Formula	Space group	Case	Functional	Remark	Maximum zone-center phonon frequency (no LO-TO splitting) [cm^-1]	observed
As2Ca4S	P3m1	-	PBEsol	without LO-TO splitting	308	-
B2NP	R3m	(0001) in-plane biaxial strain of +2%, no out-of-plane cell relaxation	GFN1-xTB (tight binding)	without LO-TO splitting	930	-
zinc-blende cadmium telluride	-	+3% (111) biaxial strain	PBEsol	without LO-TO splitting	137	unstrained CdTe (F-43m): highest zone-centre phonon 141 cm⁻¹ (Raman scattering)
AsCuZn	F-43m	-	PBEsol	without LO-TO splitting	166	-
orthorhombic tridymite (SiO2)	C2221	-0.8% uniaxial strain along [100]	SevenNet-l3i5+D3(BJ) (machine-learned potential)	without LO-TO splitting	1216	unstrained SiO2 (rutile (stishovite), P42/mnm): highest zone-centre phonon 967 cm⁻¹ (Raman scattering)
AgGaInPt	F-43m	-	MACE-MPA-0 (machine-learned potential)	without LO-TO splitting	141	-
GaIn2O6Y	P-6m2	-	PBE	without LO-TO splitting	651	-
C2Lu2O7	C2/m	-	PBEsol	without LO-TO splitting	1090	-
LiMg2Pt	Fm-3m	+1% (001) biaxial strain	revPBE	without LO-TO splitting	352	-
1T-hafnium disulphide	P-3m1	uniaxial strain ε = -1% along [1-100]	r²SCAN+D3(BJ)-ATM	without LO-TO splitting	336	unstrained HfS2 (P-3m1): highest zone-centre phonon 338 cm⁻¹ (Raman at room temperature)
cassiterite (stannic oxide)	-	-	r²SCAN	without LO-TO splitting	764	highest zone-centre phonon 779.5 cm⁻¹ (rutile, powder, 80 K, Raman spectroscopy)
LuYbAl2O6	P-3m1	-	MACE-MPA-0 (machine-learned potential)	without LO-TO splitting	718	-
ordered Ga0.5Sc0.5N	P3m1	lattice parameters set to GaAlN2 values	PBEsol	without LO-TO splitting	753	-
PdPt3Si2	Amm2	-	MACE-MPA-0 (machine-learned potential)	without LO-TO splitting	383	-
C2VW	Pmm2	-	PBEsol	without LO-TO splitting	649	-
ordered Ge0.75Si0.25	P-4m2	uniaxial strain ε = +1% along [001]	Tersoff (force field)	without LO-TO splitting	429	-
AgAuSn8	C222	-	PET-OMat-S (machine-learned potential)	without LO-TO splitting	132	-
B1 titanium monocarbide	-	+2% uniaxial deformation along [001], cell otherwise fixed	PBE	without LO-TO splitting	510	-
rock-salt strontium sulphide	Fm-3m	-	PBEsol	without LO-TO splitting	185	zone-centre TO phonon 185 cm⁻¹
wurtzite gallium(III) arsenide	-	-	PBEsol	without LO-TO splitting	264	GaAs (P63mc): highest zone-centre phonon 267 cm⁻¹ (nanostructure, Raman scattering at room temperature)
NaCl-type lanthanum arsenide	-	-	MACE-MPA-0 (machine-learned potential)	without LO-TO splitting	121	-
AgIn	C2/m	+3% (001) biaxial strain	r²SCAN	without LO-TO splitting	156	-
hafnium orthosilicate	P2	-	r²SCAN	without LO-TO splitting	1095	HfSiO4 (I41/amd): highest zone-centre phonon 1022 cm⁻¹ (powder, Raman spectroscopy)
BN3Sc2	P-3m1	-	PW91	without LO-TO splitting	736	-